{"formula": "Na2InGaH4", "sg": "Amm2", "xc": "HSE", "calculated bandgap energy [eV]": 1.47}
{"formula": "Bi2GeO5", "sg": "Cmc2_1, orthorhombic", "case": "(001) in-plane biaxial strain of +1%", "measured": "Bi2GeO5 (orthorhombic, Cmc21): optical gap = 3.35 eV (powder, nanostructure, from absorption edge near 370 nm, nanosheet microflowers, UV-vis diffuse reflectance)", "xc": "HISS", "calculated bandgap energy [eV]": 4.41}
{"formula": "Ti3GaC", "sg": "Cmcm, orthorhombic", "case": "-1.6% uniaxial strain parallel to [001]", "xc": "HSE", "calculated bandgap energy [eV]": 0.00}
{"formula": "AlPSeS2", "sg": "C2/m, monoclinic", "xc": "HSE06+D3(BJ)", "calculated bandgap energy [eV]": 1.39}
{"formula": "BaSr2CdTe4", "sg": "P2/m, monoclinic", "xc": "HSE", "calculated bandgap energy [eV]": 1.37}
{"formula": "Cu2Te2S", "sg": "C2/m, monoclinic", "case": "(001) in-plane biaxial strain of -1.5%", "xc": "HSE", "calculated bandgap energy [eV]": 0.00}
{"formula": "CuGa4AlTe8", "sg": "P-42m, tetragonal", "xc": "mTASK", "calculated bandgap energy [eV]": 0.93}
{"formula": "B3P2Sb", "sg": "Imm2, orthorhombic", "case": "under uniaxial strain of +3.6% in the [100] direction, other dimensions fixed", "xc": "HSE", "calculated bandgap energy [eV]": 1.22}
{"formula": "In5B2AsSb6", "sg": "R3m", "xc": "BEEF-vdW", "calculated bandgap energy [eV]": 0.00}
{"formula": "SnPbSeTe", "sg": "Pmc2_1, orthorhombic", "xc": "HSE", "calculated bandgap energy [eV]": 0.71}
{"formula": "BeHg4Se5", "sg": "I-4, tetragonal", "case": "(001) in-plane biaxial strain of -1%", "xc": "PBE0", "calculated bandgap energy [eV]": 1.15}
{"formula": "monoclinic hafnia", "measured": "band gap = 5.8 eV (monoclinic)", "xc": "HISS+SOC", "calculated bandgap energy [eV]": 6.52}
{"formula": "MnNi3S4", "sg": "P-43m, cubic", "case": "(110) in-plane biaxial strain of -2.25%", "xc": "HSE", "calculated bandgap energy [eV]": 0.00}
{"formula": "AlBAs2", "sg": "R3m, rhombohedral", "xc": "GGA-PBEsol", "calculated bandgap energy [eV]": 0.35}
{"formula": "AgIn2AsS2", "sg": "I-4m2, tetragonal", "case": "1 GPa", "xc": "GW (G0W0 from HSE06)", "calculated bandgap energy [eV]": 0.97}
{"formula": "Mn2Pb", "sg": "P6_3/mmc, hexagonal", "xc": "LDA (VWN)", "calculated bandgap energy [eV]": 0.00}
{"formula": "Sc2RuCd2", "sg": "I4/mmm", "case": "on the lattice of Sc2RuZn2", "xc": "HSE", "calculated bandgap energy [eV]": 0.00}
{"formula": "MgZn5Se6", "sg": "P3m1", "xc": "HSE", "calculated bandgap energy [eV]": 2.55}
{"formula": "ordered GaP0.8Sb0.2", "sg": "Imm2, orthorhombic", "case": "biaxially strained by +1% in the (100) plane, cell otherwise fixed", "xc": "HSE", "calculated bandgap energy [eV]": 1.29}
{"formula": "VZr2CN2", "sg": "Imm2", "xc": "HSE", "calculated bandgap energy [eV]": 0.00}
{"formula": "BeSiSb2", "sg": "I-42d", "xc": "HSE", "calculated bandgap energy [eV]": 0.93}
{"formula": "RuAl3", "sg": "Pmmn, orthorhombic", "case": "in the AgAl3 lattice", "xc": "HSE", "calculated bandgap energy [eV]": 0.00}
{"formula": "ferric arsenate (FeAsO4)", "sg": "I4_1md, tetragonal", "xc": "HISS", "remark": "doubtful: the run may have ended in a false, metastable or unconverged electronic or spin state", "calculated bandgap energy [eV]": 4.53}
{"formula": "ordered Cd0.25Zn0.75Se", "sg": "Pmm2, orthorhombic", "measured": "Cd0.25Zn0.75Se (alloy, F-43m): band gap = 2.46 eV (film, 15 K, photoluminescence)", "xc": "GGA-PBEsol", "calculated bandgap energy [eV]": 0.94}